Computed values

ordered W0.5Mo0.5Se2 (Pmma, No. 51), isolated sheet, layer count 1 by HSE06 -> calculated smallest valence-to-conduction band gap at the same k-point 2.077 eV; vs experiment: bulk W0.5Mo0.5Se2 (alloy, P63/mmc): smallest direct gap = 1.6 eV (80 K, reflectance)
Mg2Zn3O5 (C2/m), (100) surface, 13.6 Å film by PBE -> calculated smallest valence-to-conduction band gap at the same k-point 1.751 eV; vs experiment: Zn0.6Mg0.4O (alloy, wurtzite, P63mc): optical gap = 4.35 eV (film, 298 K, approximate, excitonic absorption edge, barrier layers, optical transmittance)
AlB2N3 (I-4m2, No. 119) by HSE06@PBE -> calculated smallest valence-to-conduction band gap at the same k-point 5.015 eV
gray As, isolated sheet, 2 monolayers by HSE06 -> calculated smallest valence-to-conduction band gap at the same k-point 0.926 eV; vs experiment: bulk As (black arsenic, Cmce): band gap = 0.3 eV (direct, bulk)
InGaSeTe (R3m, No. 160), isolated sheet, 2 monolayers by r2SCAN -> calculated smallest valence-to-conduction band gap at the same k-point 1.471 eV
galena (PbS), (110) surface plane, thickness t = 8.3 Å by HSEsol -> calculated smallest valence-to-conduction band gap at the same k-point 1.940 eV; vs experiment: bulk PbS (rocksalt, Fm-3m): smallest direct gap = 0.41 eV (300 K)
In2AlAs2Sb (Imm2), (010) surface, 4.3 Å film by PBE -> calculated smallest valence-to-conduction band gap at the same k-point 1.111 eV
ordered Zn0.5Hg0.5Te (R3m, No. 160), (11-20) surface plane, thickness t = 11.3 Å by PBEsol+D3(BJ) -> calculated smallest valence-to-conduction band gap at the same k-point 0.827 eV
Sb2S3 (R-3m), sheet, 1 layer by HSE06@PBE -> calculated smallest valence-to-conduction band gap at the same k-point 1.402 eV; vs experiment: bulk Sb2S3 (Pnma): smallest direct gap = 1.72 eV (single crystal, optical absorption)
RbKCu2O4 (Amm2, No. 38), (010) surface plane, thickness t = 7.0 Å by PBEsol -> calculated smallest valence-to-conduction band gap at the same k-point 0.582 eV
TiO2-II (Pbcn, No. 60) by WC -> calculated smallest valence-to-conduction band gap at the same k-point 2.645 eV; vs experiment: TiO2 (anatase, I41/amd): smallest direct gap = 3.98 eV (experiment quoted from earlier work)
rosiaite-type CaSb2O6, (11-20) surface plane, thickness t = 10.6 Å by HSE06 -> calculated smallest valence-to-conduction band gap at the same k-point 3.577 eV
scheelite-type ZrSiO4, (001) surface plane, thickness t = 10.6 Å by PBE -> calculated smallest valence-to-conduction band gap at the same k-point 4.132 eV
Zn2PBr (R3m, No. 160), isolated sheet, layer count 1 by r2SCAN -> calculated smallest valence-to-conduction band gap at the same k-point 0.755 eV
MgGeN2 (R-3m, No. 166), (11-20) surface plane, thickness t = 8.9 Å by HSE06@PBE -> calculated smallest valence-to-conduction band gap at the same k-point 1.773 eV; vs experiment: MgGeN2 (Pna21): band gap = 4.28 eV (film, optical transmittance)
wurtzite BN by HSE06 -> calculated smallest valence-to-conduction band gap at the same k-point 9.981 eV; vs experiment: BN (hexagonal (h-BN), P63/mmc): smallest direct gap = 6.45 eV (film, doped, 300 K, photocurrent excitation spectroscopy)
GaAlAsSb (R3m), (11-20) surface, 6.3 Å film by PBE (remark: doubtful: the gap is so narrow that the bands may be crossed or inverted) -> calculated smallest valence-to-conduction band gap at the same k-point 0.306 eV
PbMgSSe (R3m) by PBE -> calculated smallest valence-to-conduction band gap at the same k-point 1.149 eV
Sr2OS (R-3m, No. 166) by PBE0@PBE -> calculated smallest valence-to-conduction band gap at the same k-point 4.731 eV
ordered Sn0.5Si0.5O2 (Cmmm, No. 65), (010) surface plane, thickness t = 16.1 Å by HSE06@PBE -> calculated smallest valence-to-conduction band gap at the same k-point 3.341 eV
monoclinic Ga2O3, (100) surface plane, thickness t = 17.9 Å by HSE06@PBE -> calculated smallest valence-to-conduction band gap at the same k-point 3.946 eV; vs experiment: bulk Ga2O3 (β, monoclinic, C2/m): smallest direct gap = 4.76 eV
β-Sn3N4 (P63/m, No. 176), (0001) surface plane, thickness t = 5.2 Å by HSEsol -> calculated smallest valence-to-conduction band gap at the same k-point 1.111 eV; vs experiment: bulk Sn3N4 (γ, spinel, Fd-3m): band gap = 1.6 eV (direct, approximate)
HgCdSeTe (R3m), (11-20) surface, 6.8 Å film by HSE06 -> calculated smallest valence-to-conduction band gap at the same k-point 1.771 eV
TaNbO5 (Pmn21, No. 31) by PBE -> calculated smallest valence-to-conduction band gap at the same k-point 2.769 eV
ordered In0.5Al0.5N (I-42d, No. 122), (110) surface plane, thickness t = 6.6 Å by HSE06 -> calculated smallest valence-to-conduction band gap at the same k-point 2.468 eV; vs experiment: In0.5Al0.5N (alloy, wurtzite, P63mc): optical gap = 2.56 eV (film, sputtered on sapphire, degenerate n-type 10^20-10^21 cm-3, Burstein-Moss shifted)
Hf2ZrS6 (C2/m, No. 12), isolated sheet, layer count 1 by HSE06@PBE -> calculated smallest valence-to-conduction band gap at the same k-point 2.278 eV
InGa2Al3As6 (Cm, No. 8), (010) surface plane, thickness t = 18.3 Å by HSE06@PBE -> calculated smallest valence-to-conduction band gap at the same k-point 1.750 eV
ordered In0.5Al0.5P (Pmn21, No. 31), (100) surface plane, thickness t = 8.0 Å by PBEsol -> calculated smallest valence-to-conduction band gap at the same k-point 1.951 eV; vs experiment: In0.5Al0.5P (alloy, F-43m): smallest direct gap = 2.69 eV (film, 5 K)
I-Cu2WS4, isolated sheet, layer count 1 by PBE -> calculated smallest valence-to-conduction band gap at the same k-point 1.930 eV
ordered Cd0.5Mg0.5O (R-3m, No. 166), (10-10) surface plane, thickness t = 3.6 Å by HSE03 -> calculated smallest valence-to-conduction band gap at the same k-point 1.446 eV
HfO2 (P42/nmc), (101) surface, 11.7 Å film by HSE06@PBE -> calculated smallest valence-to-conduction band gap at the same k-point 6.245 eV; vs experiment: bulk HfO2 (monoclinic, P21/c): smallest direct gap = 5.61 eV (powder, 300 K, diffuse reflectance)
rutile SnO2 (P42/mnm) by SCAN -> calculated smallest valence-to-conduction band gap at the same k-point 1.496 eV; vs experiment: band gap = 3.6 eV (n-type)